Task: estimate the LDA result for IrRhIn$_{2}$ in P4/mmm.
Answer: calculated energy gap 0.00 eV

Q: What does SCAN0 give for SrV2O6 in C2/m?
A: The calculated energy gap is 5.48 eV.

Experimentally, BeO (P63mc) has a band gap of 10.59 eV (ground-state structure, not zinc-blende; at Γ).
Q: What does MN15 give for beta-beryllia?
A: The calculated energy gap is 10.71 eV.

Task: estimate the r2SCAN result for Ca$_{4}$GeTe$_{5}$ in I4/mmm.
Answer: calculated energy gap 1.21 eV

Q: What does HISS give for CO$_{2}$ (carbon dioxide) in C2?
A: The calculated energy gap is 11.32 eV.

Task: estimate the HSE06 result for AgPd in P3m1.
Answer: calculated energy gap 0.00 eV

Q: What does HISS give for MgBiO$_{3}$ in R$\bar{3}$ ((10$\bar{1}$0) plane strained biaxially by +2%, remaining dimensions unchanged)?
A: The calculated energy gap is 2.48 eV.

In the lab, Sr3SiO (Pnma) shows an optical gap of 0.84 eV (from a Tauc plot for a direct gap, at room temperature, by diffuse reflectance, on a pressed powder).
Q: What does HSE06 give for Sr3SiO in Imma?
A: The calculated energy gap is 0.62 eV.